At the PET-MAD-S 1.6 (machine-learned potential) level, CsNaCd2Sb2 (space group P-3m1) shows an elastic stiffness c44 of 13.95 GPa, a ν_VRH of 0.241, a longitudinal wave speed cL in a polycrystal of 2.869 km/s, a transverse elastic wave velocity in the polycrystal of 1.676 km/s and a Debye temperature from elastic wave velocities of 173.2 K.
According to PET-OMat-S (machine-learned potential), gadolinium yttrium antimonide (GdYSb2) (space group R-3m) has an elastic stiffness c44 of 44.45 GPa, a ν_VRH of 0.269, a longitudinal wave speed cL in a polycrystal of 3.778 km/s, a transverse elastic wave velocity in the polycrystal of 2.124 km/s and a Debye temperature from elastic wave velocities of 225.4 K.
At the PET-OMat-S (machine-learned potential) level, VMnAl2 intermetallic (space group P4/mmm) shows an elastic stiffness c44 of 121.0 GPa, a ν_VRH of 0.267, a longitudinal wave speed cL in a polycrystal of 7.109 km/s, a transverse elastic wave velocity in the polycrystal of 4.007 km/s and a Debye temperature from elastic wave velocities of 553.1 K.
According to SevenNet-0 (machine-learned potential), YSn2 intermetallic (space group P6/mmm) (remark: doubtful: it relaxed to a cell whose proportions differ from the given one's by over 8%) has an elastic stiffness c44 of 12.82 GPa and a ν_VRH of 0.398.
At the HSE06 level, yttrium chromium aluminum oxide (YCr2AlO6) (space group R3) shows an elastic stiffness c44 of 115.2 GPa, a maximum site-projected spin moment of 2.615 Bohr magnetons, a ν_VRH of 0.287, a longitudinal wave speed cL in a polycrystal of 8.258 km/s, a transverse elastic wave velocity in the polycrystal of 4.510 km/s and a Debye temperature from elastic wave velocities of 688.0 K.
According to MACE-MPA-0 (machine-learned potential), barium iron fluoride (Ba2FeF6) (space group I4/mmm) (remark: doubtful: it relaxed to a cell whose proportions differ from the given one's by over 8%) has an elastic stiffness c44 of 14.64 GPa, a ν_VRH of 0.361, a longitudinal wave speed cL in a polycrystal of 3.948 km/s, a transverse elastic wave velocity in the polycrystal of 1.840 km/s and a Debye temperature from elastic wave velocities of 242.0 K.
According to SevenNet-0 (machine-learned potential), lithium zirconium sulfide (Li4ZrS4) (space group I-42m) has an elastic stiffness c44 of 10.37 GPa, a ν_VRH of 0.275, a longitudinal wave speed cL in a polycrystal of 4.461 km/s, a transverse elastic wave velocity in the polycrystal of 2.484 km/s and a Debye temperature from elastic wave velocities of 291.5 K.
At the PET-OMat-S (machine-learned potential) level, FeAu9Cu2 intermetallic (space group P4/mmm) shows an elastic stiffness c44 of 28.84 GPa, a ν_VRH of 0.429, a longitudinal wave speed cL in a polycrystal of 3.175 km/s, a transverse elastic wave velocity in the polycrystal of 1.122 km/s and a Debye temperature from elastic wave velocities of 148.8 K.
At the PET-OMat-S (machine-learned potential) level, ordered Cs0.5K0.5ZnBi (space group P-3m1) shows an elastic stiffness c44 of 7.61 GPa, a ν_VRH of 0.205, a longitudinal wave speed cL in a polycrystal of 2.529 km/s, a transverse elastic wave velocity in the polycrystal of 1.540 km/s and a Debye temperature from elastic wave velocities of 150.3 K.
At the Stillinger-Weber (force field) level, Cd2Zn2SSe3 (space group P3m1) shows an elastic stiffness c44 of 28.91 GPa, a ν_VRH of 0.276, a longitudinal wave speed cL in a polycrystal of 4.529 km/s, a transverse elastic wave velocity in the polycrystal of 2.517 km/s and a Debye temperature from elastic wave velocities of 287.6 K.
At the r2SCAN level, TaRuPd4 (space group F-43m) shows an elastic stiffness c44 of 87.91 GPa, a maximum site-projected spin moment of 1.689 Bohr magnetons, a ν_VRH of 0.324, a longitudinal wave speed cL in a polycrystal of 5.021 km/s, a transverse elastic wave velocity in the polycrystal of 2.565 km/s and a Debye temperature from elastic wave velocities of 342.5 K.
According to MACE-MPA-0 (machine-learned potential), WC-type tantalum(IV) carbide has an elastic stiffness c44 of 39.75 GPa, a ν_VRH of 0.366, a longitudinal wave speed cL in a polycrystal of 5.513 km/s, a transverse elastic wave velocity in the polycrystal of 2.536 km/s and a Debye temperature from elastic wave velocities of 375.7 K. When TaC (Fm-3m) is measured, the Poisson's ratio is 0.24 (experiment of Brown et al. 1966). When TaC (rock salt, Fm-3m) is measured, the Debye temperature is 590 K (powder, calorimetric, specific heat).
At the PET-OMAD-S+D3(BJ) (machine-learned potential) level, HgAg2GeS4 (space group I-42m) shows an elastic stiffness c44 of 18.39 GPa, a ν_VRH of 0.403, a longitudinal wave speed cL in a polycrystal of 3.849 km/s, a transverse elastic wave velocity in the polycrystal of 1.549 km/s and a Debye temperature from elastic wave velocities of 187.2 K.
According to HSE06, CsCl-type BiTh has an elastic stiffness c44 of 31.39 GPa, a ν_VRH of 0.337, a longitudinal wave speed cL in a polycrystal of 3.143 km/s, a transverse elastic wave velocity in the polycrystal of 1.560 km/s and a Debye temperature from elastic wave velocities of 167.4 K.
At the MACE-MPA-0 (machine-learned potential) level, AgK5O2Te (space group P4/mmm) shows an elastic stiffness c44 of 7.38 GPa, a ν_VRH of 0.295, a longitudinal wave speed cL in a polycrystal of 3.689 km/s, a transverse elastic wave velocity in the polycrystal of 1.988 km/s and a Debye temperature from elastic wave velocities of 210.4 K.
According to PET-OMat-S (machine-learned potential), ordered Mg0.2Hg0.4Zn0.4Se (space group R3m) (fixed CdHg2Zn2Se5 cell) has an elastic stiffness c44 of 15.61 GPa, a ν_VRH of 0.316, a longitudinal wave speed cL in a polycrystal of 3.392 km/s, a transverse elastic wave velocity in the polycrystal of 1.759 km/s and a Debye temperature from elastic wave velocities of 193.8 K.
At the SevenNet-0 (machine-learned potential) level, BaAl2ZrO6 (space group P4/mmm) shows an elastic stiffness c44 of 97.92 GPa, a ν_VRH of 0.295, a longitudinal wave speed cL in a polycrystal of 7.519 km/s, a transverse elastic wave velocity in the polycrystal of 4.056 km/s and a Debye temperature from elastic wave velocities of 608.2 K.
According to PET-OMAD-S (machine-learned potential), YAg2Ga2 intermetallic (space group I4/mmm) (fixed YAg2Si2 cell) has an elastic stiffness c44 of 48.76 GPa and a ν_VRH of 0.368.
According to HSE06, Y3Co2Zn intermetallic (space group P4/mmm) (remark: doubtful) has an elastic stiffness c44 of 47.00 GPa, a ν_VRH of 0.219, a longitudinal wave speed cL in a polycrystal of 4.594 km/s, a transverse elastic wave velocity in the polycrystal of 2.756 km/s and a Debye temperature from elastic wave velocities of 326.4 K.
At the PET-OMat-S (machine-learned potential) level, yttrium platinum germanide (YPt2Ge2) (space group P4/nmm) (remark: doubtful: it relaxed to a cell whose proportions differ from the given one's by over 8%) shows an elastic stiffness c44 of 42.41 GPa, a ν_VRH of 0.421, a longitudinal wave speed cL in a polycrystal of 3.730 km/s, a transverse elastic wave velocity in the polycrystal of 1.378 km/s and a Debye temperature from elastic wave velocities of 175.3 K.
At the PET-OMat-S (machine-learned potential) level, Ti4RuRh (space group P4/mmm) shows an elastic stiffness c44 of 77.50 GPa, a ν_VRH of 0.294, a longitudinal wave speed cL in a polycrystal of 5.997 km/s, a transverse elastic wave velocity in the polycrystal of 3.242 km/s and a Debye temperature from elastic wave velocities of 433.4 K.
At the MACE-MPA-0 (machine-learned potential) level, NiCu6Al intermetallic (space group P4/mmm) shows an elastic stiffness c44 of 93.27 GPa, a ν_VRH of 0.324, a longitudinal wave speed cL in a polycrystal of 5.078 km/s, a transverse elastic wave velocity in the polycrystal of 2.594 km/s and a Debye temperature from elastic wave velocities of 377.4 K.
According to PBEsol+D3(BJ), CClN (space group I4mm) (under 1.5 GPa pressure) has an elastic stiffness c44 of -3.43 GPa.
According to PET-MAD-S 1.6 (machine-learned potential), ScPt2Hg intermetallic (space group P4/mmm) has an elastic stiffness c44 of 42.43 GPa, a ν_VRH of 0.357, a longitudinal wave speed cL in a polycrystal of 3.746 km/s, a transverse elastic wave velocity in the polycrystal of 1.769 km/s and a Debye temperature from elastic wave velocities of 228.8 K.